monoclinic ordered In0.5Ga0.5As0.5Sb0.5 (space group P2_1/m), lattice fixed to that of InGaPSb by optB86b-vdW → average DOS within approximately ±0.2 eV of the Fermi level 0.382 states/eV per atom
rhombohedral Al7As4Sb3 (space group R3m) by HISS → theoretical bandgap energy 1.50 eV; vs experiment: Al7As4Sb3 (alloy, F-43m): band gap = 1.64 eV (film, photocurrent spectrum)
Mg2SnSiN4 (space group I-42m), -4.5% uniaxial strain along [100] by LDA → mean clamped-ion dielectric constant 5.283, static refractive index n(0) averaged over directions 2.299
cubic CeAg2Ga (space group Fm-3m) by GGA-PBEsol → average volume per atom 20.0 A^3/atom
tetragonal MgCuZn2Se4 (space group I-42m) by PBEsol+DMFT → long-time d-shell moment in the paramagnet (maximum over sites) 0.046 μ_B, maximum equal-time d-shell moment 0.412 μ_B, quasiparticle mass enhancement 1.017
Sc3In4Si2 (space group P-62m) by PET-MAD-S 1.6 (machine-learned potential) → Hill-averaged shear modulus G_H 19.74 GPa, VRH Young's modulus 54.39 GPa, C11 106.9 GPa, C12 70.87 GPa, C13 50.54 GPa, C33 110.9 GPa
orthorhombic Sc2TiO5 (space group Cmc2_1) by HSE → average volume per atom 12.5 A^3/atom
orthorhombic Sn2Ge4SiC (space group Fmm2) by HSE (remark: without LO-TO splitting) → highest-frequency Γ mode without LO–TO splitting 573 1/cm
orthorhombic Y3C (space group Immm) by rev-vdW-DF2 → average DOS within approximately ±0.2 eV of the Fermi level 1.274 states/eV per atom, average Fermi velocity 2.116 10⁵ m/s
rhombohedral vanadium(IV) sulfide (VS2) (space group R-3m) by PBEsol+SOC → average DOS within approximately ±0.2 eV of the Fermi level 0.626 states/eV per atom, maximum site-projected spin moment 0.465 μ_B, max. abs. orbital moment on a single atom 0.005 μ_B
rhombohedral BiGeSbSe4 (space group R3m) by rVV10 → harmonic average of the effective mass of holes over crystal directions 0.377 mₑ
HfS2 (space group R-3m) by r2SCAN+D3(BJ) → minimum optical phonon frequency ω_min at the Γ point (imaginary modes negative) 158.0 1/cm
hexagonal NbAl (space group P6_3/mmc) by GGA-PBEsol → incompressibility 148 GPa
tetragonal ScIr2Ga2 (space group I4/mmm) by AM05+U → average DOS within approximately ±0.2 eV of the Fermi level 0.537 states/eV per atom
Mg2NbRh4In (space group P4/mmm) by GGA-PBEsol → minimum optical phonon frequency ω_min at the Γ point (imaginary modes negative) 126.1 1/cm, ρ_ab (phonon-limited, 300 K) 16.04 μΩ·cm, phonon-limited resistivity along the c axis at 300 K 9.864 μΩ·cm, electron-phonon coupling strength λ 0.125, 300 K electron mean free path 22.16 nm
SrLaAgSeTe2 (space group Cmcm) by BLYP → m_e* 0.78 mₑ